Simulation summary

Calculations on tetragonal Cd₅TeSe₄ [I4̄] with an optimally tuned hybrid with spin-orbit coupling yield a calculated band gap of 1.72 eV. In the lab, CdSe0.8Te0.2 (alloy, P63mc) shows a band gap of 1.56 eV (film, optical absorption).
With r²SCAN+rVV10, we obtain for the (21-31) surface of Ge4TeSe3 [R3m] (remark: perhaps lowered by a distortion) a specific surface energy of 0.40 J/m^2.